Crystal  Symmetry  System  measured  Method  Remark  Result
Sc$_5$Hf$_2$Ta$_3$Os$_{10}$(101) slab  #139  -  -  r2SCAN  -  surface formation energy 2.94 J m-2
NiPdCuIn  #47  -  -  r2SCAN  -  modulus of elasticity in shear 63 GPa; Young modulus 167 GPa
ThZrBi  #12  -  -  r2SCAN+rVV10  -  enthalpy of formation -0.42 eV per atom
ReTcC  #186  -  -  r2SCAN  -  ρ 14.39 g/cm³; decomposition energy ΔE$_d$ (compound minus competing phases) -6 meV/atom; atomization energy per atom 7.23 eV per atom; DOS(E$_F$) 0.28 per eV per atom
danburite (CaSi$_2$B$_2$O$_8$)  -  -  volume = 10.46 Å³/atom (diffraction)  r2SCAN  -  V/N 10.5 Å³/atom
SrNiRhGa$_2$(001) slab  #129  -  -  r2SCAN  on the first side of (001), next to Ni and Sr  dissociative chemisorption energy of CH$_4$ with fragments on neighbouring sites at the r²SCAN level -0.24 eV
Ta$_2$Se  #129  -  -  r2SCAN+rVV10  -  ρ 12.94 g/cm³; decomposition energy ΔE$_d$ (compound minus competing phases) -4 meV/atom; atomization energy per atom 7.00 eV per atom; DOS(E$_F$) 0.62 per eV per atom
La12OCl34  P-1  -  -  r2SCAN  -  K$_0$ 33 GPa
Rh5Ge2Bi  Pbam  -  -  r2SCAN+rVV10  -  K$_0$ 160 GPa
MoSi2-type Au$_2$Al  -  -  -  PBEsol  -  ρ 14.44 g/cm³; decomposition energy ΔE$_d$ (compound minus competing phases) 9 meV/atom; DOS(E$_F$) 0.24 per eV per atom
MnAlI$_3$(10$\bar{1}$4) slab  #148  -  -  r2SCAN+U+rVV10  perhaps lowered by a distortion  surface formation energy 0.18 J m-2
K$_2$BeTiO$_4$  #29  -  -  HSE06  -  calculated direct gap E$_g$^dir 6.30 eV
Nb$_2$Au$_2$Hg$_7$Pb$_5$S$_4$  #6  -  -  r2SCAN  -  V/N 24.5 Å³/atom
tantalum triselenide(100) slab  #11  -  -  r2SCAN+D4  -  surface formation energy 0.26 J m-2
MgTa2O6  I41/amd  -  -  HSE06  -  net magnetic moment μ 0.00 μB per atom
boron monosulfide  #166  interstitial hydrogen atom  -  the study of a defect (r2SCAN+rVV10, against HSE06's band edges)  -  defect formation energy at mid-gap under the most favorable growth conditions 2.92 eV
LiAuSc$_6$I$_{12}$  #148  -  -  r2SCAN+rVV10  -  K$_0$ 25 GPa
CdZn$_2$Sn$_3$N$_6$(21$\bar{3}$1) slab  #157  -  -  r2SCAN+rVV10  may be polar  surface formation energy 1.52 J m-2
Ti3Ru6AlSi2  C2/m  (13-3) surface  -  r2SCAN  -  electron work function 4.45 eV
ordered AlAs$_{0.5}$P$_{0.5}$  #156  -  -  r2SCAN  -  ρ 3.06 g/cm³; decomposition energy ΔE$_d$ (compound minus competing phases) 13 meV/atom; atomization energy per atom 4.04 eV per atom
CsHf$_4$Si$_6$Te$_2$  #65  -  -  r2SCAN+rVV10  -  V/N 20.5 Å³/atom
iridium monosulfide  #131  -  -  r2SCAN+rVV10  -  enthalpy of formation -0.07 eV per atom
KTi7C26S14  P3  -  -  r2SCAN+rVV10  -  V/N 16.1 Å³/atom
La$_3$CSb  #221  -  -  r2SCAN+rVV10  -  V/N 27.6 Å³/atom
inverse perovskite Ca$_3$SnO(110) slab  -  -  -  r2SCAN  -  surface formation energy 0.95 J m-2
GaCr$_2$RhO$_6$  #15  -  -  HSE06  -  calculated E$_g$ 3.28 eV
Au$_2$As$_3$(010) slab  #12  sites: 1  -  the study of adsorption in the RPA (on RPBE's orbitals and r2SCAN's structures)  -  RPA adsorption energy of COOH -0.18 eV
cadmium telluride  -  -  hole mass = 0.72 mₑ (of the heavy hole)  r2SCAN+rVV10  -  splitting between the lowest and next conduction bands at the conduction band minimum 3.86 eV; smallest separation ΔE$_{min}$ to the next band for near-edge hole states 0.00 eV; lowest hole effective mass in any crystal direction 0.57 m₀; highest hole effective mass in any crystal direction 0.57 m₀; energy separation between the VBM and the opposite-spin valence band edge 0.00 eV; vertical energy spacing from the valence band edge to the next band below 0.00 eV
RbKHfO$_2$(O$_2$)  #29  -  -  r2SCAN  -  net magnetic moment μ 0.00 μB per atom
TiB$_4$  #12  -  -  r2SCAN  -  net magnetic moment μ 0.00 μB per atom
AgTaO3  C2/c  (100) surface  -  r2SCAN  -  surface formation energy 0.67 J m-2
TaPd₇Zn₇KF₄₈  No. 1  -  -  r2SCAN0  -  enthalpy of formation -2.14 eV per atom